cubic Ir3In3Ge4 (No. 229) by r2SCAN => incompressibility 129 GPa
wurtzite InAs (P63mc) by G0W0 with spin-orbit coupling => calculated VBM–CBM gap 0.30 eV [experiment: InAs (wurtzite, P63mc): band gap = 0.48 eV (nanostructure, 10 K, polarized photocurrent spectroscopy)]
Pt2Ag (P-3m1) by optB86b-vdW => volume 15.8 Å3/atom
tetragonal Zn11Se10 (No. 115) by r2SCAN+rVV10 => volume 23.2 Å3/atom
rhombohedral Ba4CaSnNb2O12 (No. 166) by r2SCAN => volume 14.6 Å3/atom
SrSn2As2 (R-3m) by HSE06, intrinsic part, bands filled at 300 K => HSE06 SHC 9 ħ/e S/cm, HSE06 spin Hall conductivity with spin polarization parallel to the spin current 13 ħ/e S/cm
triclinic Ti8Ta5N15 (No. 2) by r2SCAN => volume 10.4 Å3/atom
Mn5Ge3O12 (I41/a) by r2SCAN+U => largest site-resolved magnetic moment 4.42 Bohr magnetons, saturation magnetization 0.00 T, min(E_non-FM) − EFM -1 meV per magnetic atom
cubic Si(211) surface (No. 206) by r2SCAN => surface energy σ 1.13 J/m² [experiment: Si (Fd-3m): surface energy = 1.23 J/m² ({111} implied)]
tetragonal BeInAlSiAs4(001) surface (No. 82) by r2SCAN+rVV10 => surface energy σ 1.06 J/m²
cubic Sn(PF6)2 (No. 227) by r2SCAN, calibrated => isomer shift δ(¹¹⁹Sn) 4.81 mm/s
orthorhombic Au2InGaTe4 (No. 23) by r2SCAN => volume 32.0 Å3/atom
orthorhombic Cu2HfO3 (No. 59) by r2SCAN+U => ion-clamped dielectric constant 5.52
2H delafossite YCuO2, temperature: 300 by Boltzmann equation in PET-MAD, on a structure that the potential relaxed and DFT didn't => orientationally averaged κph at T = 300 K from the BTE with MLIP force constants 23.09 W/m-K, phonon thermal conductivity in the direction of highest conductivity at 300 K from Boltzmann transport calculations with an ML potential 27.57 W/m-K, lattice thermal conductivity along the least conductive direction at 300 K (BTE, machine-learned potential) 20.85 W/m-K, MLIP-based Boltzmann-transport lattice thermal conductivity anisotropy (highest/lowest direction) at 300 K 1.32, average isotopically pure lattice thermal conductivity at 300 K (BTE, machine-learning potential) 23.37 W/m-K, MLIP-BTE average phonon linewidth normalized by frequency at 300 K 1.70 %
AlMoO4 (Cmmm), start: r²SCAN by DFT (r2SCAN) => r2SCAN mean-field band gap underlying one-shot GW 0.56 eV
tetragonal TiAg2C (No. 139) by r2SCAN => D_calc 8.11 g cm⁻³, energy above the convex hull of competing phases 115 meV/atom, cohesive energy 4.88 eV atom⁻¹, Fermi-level density of states 0.24 per eV per atom
triclinic (NH4)2K10NaZn6RhF28 (No. 1) by HSE06 => calculated VBM–CBM gap 4.59 eV
Cs3KNa2Y2(O2)F10 (Immm) by r2SCAN+rVV10 => enthalpy of formation -3.32 eV atom⁻¹
rhombohedral SnSiF6(11-20) surface (No. 166) by r2SCAN+rVV10 => ionization potential (IP) 8.92 eV
orthorhombic Zr3Co (No. 62) by r2SCAN => volume 20.1 Å3/atom [experiment: Zr3Co (Cmcm): volume = 19.83 Å³/atom (diffraction)]
monoclinic SrTa2Si4O14 (No. 7) by a fit to the RPA's screening (on r2SCAN's bands) => screening parameter μ 1.30 Å⁻¹
beta-SnS by HSE06, on the structure from r2SCAN+rVV10, of the electrons alone, at long wavelengths => Δn (HSE06) 0.901, HSE06 refractive index 3.922 [experiment: SnS (orthorhombic): refractive index = 3.6 (single crystal, infrared, extrapolated to zero wavelength, excluding lattice and free-carrier parts, infrared reflection)]
half-Heusler ScRhTe by r2SCAN+rVV10 => volume 20.4 Å3/atom
monoclinic CuP2Se (No. 12) by r2SCAN => incompressibility 36 GPa
orthorhombic Ni2CrWO8(211) surface (No. 38) by r2SCAN => surface energy σ 0.61 J/m²
orthorhombic RbIrTaO6(20-1) surface (No. 44) by r2SCAN => surface energy σ 0.85 J/m²
cubic Hf4Pd3Se (No. 229), gap: HSE06, wavelength: 248, period: 100, width: 30, height: 150 by Meep, on PBEsol => extinction ratio of the wire-grid polariser at a wavelength of 248 nm 33.2 dB, 248 nm transmittance as a wire-grid polarizer 47 %
Cu2MgSnS4 (I-42m) by HSE06 => calculated VBM–CBM gap 1.48 eV [experiment: band gap = 1.6 eV]
SnO2 (C2/m) by r2SCAN => D_calc 6.67 g cm⁻³, energy above the convex hull of competing phases 40 meV/atom, cohesive energy 4.77 eV atom⁻¹ [experiment: SnO2 (P42/mnm): cohesive energy = 1381.1 kJ/mol (standard enthalpy of atomisation at 298 K); SnO2 (tetragonal, hexagonal or orthorhombic): density = 6.95 g/cm³]
monoclinic TaNb2TeIBr3Cl3 (No. 8) by DD-r2SCANH with spin-orbit coupling => Eg^dir − Eg (DD-r2SCANH) 0.00 eV
CsHgScTe3 (Cmcm), (110) surface by r2SCAN => surface energy σ 0.25 J/m²
hexagonal Sc3Si5 (No. 189), spin-orbit: if heavy by r2SCAN => r2SCAN square-wire resistivity ρ (w = 8 nm, T = 300 K, any SOC correction included) 64.3 uOhm cm